Computed values

| crystal | space group | system | method | remark | result | experiment |
|---|---|---|---|---|---|---|
| TiAu2 intermetallic | I4/mmm, no. 139 | - | DFT-r2SCAN | - | wavenumber of the lowest-lying optical phonon at the Brillouin zone centre (negative if imaginary) 115.9 cm-1 | - |
| Pd2SrSiP | I4mm, no. 107 | - | PET-OMAD-S (machine-learned potential) | - | wavenumber of the lowest-lying optical phonon at the Brillouin zone centre (negative if imaginary) 106.2 cm-1 | - |
| cesium aluminum bismuth hydride (CsAlBiH) | P3m1, no. 156 | - | PET-MAD-S 1.6 (machine-learned potential) | without LO-TO splitting | highest-frequency Γ mode without LO–TO splitting 1680 cm-1 | - |
| ilmenite-type manganese metastannate | R-3, no. 148 | - | rigid-ion Morse (force field) | not the ground state; without LO-TO splitting | highest-frequency Γ mode without LO–TO splitting 734 cm-1 | - |
| cotunnite (lead dichloride) | - | - | DD-r2SCANH | - | calculated band gap 5.50 eV | band gap = 4.86 eV (probably a direct gap, at an unstated temperature, from optical spectra, on microcrystals embedded in NaCl) |
| In2HgSeTe3 | P1, no. 1 | - | vdW-DF-cx | - | ΔEf -0.32 eV/atom | - |
| cadmium bismuth phosphide (CdBiP) | C2, no. 5 | - | PET-MAD-S 1.6 (machine-learned potential) | - | wavenumber of the lowest-lying optical phonon at the Brillouin zone centre (negative if imaginary) 40.76 cm-1 | - |
| Au5Sn | R32 | at 20 GPa | DFT-HSE06 | - | calculated band gap 0.00 eV | Au5Sn (R32) at ambient pressure: band gap = 0 eV (a metal, no gap) |
| strontium lanthanum iron oxide (Sr2LaFeO6) | Fm-3m, no. 225 | - | PBEsol+DMFT | not the ground state | maximum long-time d-shell magnetic moment in the paramagnetic phase 2.925 Bohr magnetons; largest equal-time local magnetic moment of any d shell 3.179 Bohr magnetons | - |
| barium strontium zinc phosphide (BaSrZnP2) | Cmc21, no. 36 | - | PBE0 | - | bulk modulus B0 46 GPa | - |
| YLu3Sb2Se2 | Cm | - | DFT-HSE06 | - | DOS within ~0.2 eV of EF 0.336 states/eV per atom | - |
| BaSr3Pd intermetallic | I4mm, no. 107 | - | PET-OMat-S (machine-learned potential) | without LO-TO splitting | highest-frequency Γ mode without LO–TO splitting 124 cm-1 | - |
| Heusler Co2MnGe | - | (001) in-plane biaxial strain of -3% | PET-OMat-S (machine-learned potential) | without LO-TO splitting | highest-frequency Γ mode without LO–TO splitting 277 cm-1 | - |
| ZrYPSe | R3m, no. 160 | - | DFT-r2SCAN | - | volume 21.5 A^3/atom | - |
| W2GaAlY2O12 | P-3, no. 147 | - | DFT-r2SCAN | - | density ρ 6.873 g/cm³; mean distance to the closest neighbouring atom 1.902 Å; lattice parameter along the a axis 5.213 Å; c-axis lattice parameter 8.562 Å; average distance from the Y site to its 6 nearest neighbors 2.307 Å | - |
| NiSr2BaS2O2 | P1, no. 1 | - | DFT-r2SCAN | - | largest normal-mode wavenumber at the simulation cell's Brillouin-zone center 600.3 cm-1; largest single-site spin moment (m_max) 1.412 Bohr magnetons | - |
| NbRuCu4 intermetallic | F-43m, no. 216 | - | DFT-PBEsol | - | ΔEf -0.02 eV/atom | - |
| ordered Mg0.6Zn0.4O | C2/m, no. 12 | - | MACE-MPA-0 (machine-learned potential) | without LO-TO splitting | highest-frequency Γ mode without LO–TO splitting 523 cm-1 | - |
| D022 VPd3 | I4/mmm | +1% biaxial strain in the (001) plane | DFT-r2SCAN | - | DOS within ~0.2 eV of EF 0.861 states/eV per atom; ⟨vF⟩ 3.184 10⁵ m/s; degree of spin polarisation around EF 41.24 %; largest single-site spin moment (m_max) 1.583 Bohr magnetons; E_strained − E_unstrained 1.827 meV per atom; mean biaxial stress (tension positive) 1.964 GPa | - |
| manganese zinc cobalt selenide (MnZn2CoSe4) | P-42m, no. 111 | uniaxial [001] strain of +1.5%, laterally clamped | SCAN | - | largest single-site spin moment (m_max) 4.272 Bohr magnetons | - |
| Cu2CaSiS4 | I-42m, no. 121 | lattice parameters set to SrCu2SiS4 values | DFT-PBEsol | - | calculated band gap 1.41 eV | - |
| half-Heusler IrNbGe | F-43m, no. 216 | - | DFT-r2SCAN | - | ΔEf -0.73 eV/atom | - |
| Sr2Al3Ge | R-3m | - | DFT-PBEsol | - | ΔEf -0.36 eV/atom | - |
| lanthanum nickel silicide (LaNiSi) | Fdd2, no. 43 | - | SCAN+rVV10 | - | DOS within ~0.4 eV of EF 0.718 states/eV per atom | - |
| hafnium niobium nitride (HfNbN2) | Pmm2, no. 25 | - | r2SCAN+SOC | - | volume 11.3 A^3/atom | - |
| ordered Mg0.5Zn0.5Te | P-4m2, no. 115 | under biaxial strain of +1.5% in the (100) plane, other dimensions fixed | DFT-HSE06 | - | calculated smallest valence-to-conduction band gap at the same k-point 2.320 eV | - |
| Sb3Al3N2As4 | P3m1 | - | N12 | - | ΔEf 0.14 eV/atom | - |
| zinc silver rhodium hydride (ZnAgRhH6) | F-43m, no. 216 | - | optB88-vdW | - | ΔEf 0.16 eV/atom | - |
| InAl4P3As2 | Imm2 | -3.6% biaxial strain in the (001) plane | DFT-r2SCAN | without LO-TO splitting | highest-frequency Γ mode without LO–TO splitting 469 cm-1 | - |
| LiTiNO | Pmmn | - | DFT-PBEsol | - | wavenumber of the lowest-lying optical phonon at the Brillouin zone centre (negative if imaginary) 113.0 cm-1 | - |
| Hf2Sc2O5Se2 | I4/mmm, no. 139 | - | MACE-MPA-0 (machine-learned potential) | - | C44 35.02 GPa; νH 0.335; polycrystalline longitudinal elastic wave velocity vl 5.565 km s⁻¹; polycrystalline transverse sound velocity 2.773 km s⁻¹; ΘD (elastic) 365.9 K | - |
| BiInO3 (bismuth indate) | Pna21, no. 33 | (010) in-plane biaxial strain of +1% | DFT-PBEsol | - | volume 14.1 A^3/atom | unstrained BiInO3 (Pna21): volume = 13.99 Å³/atom (diffraction) |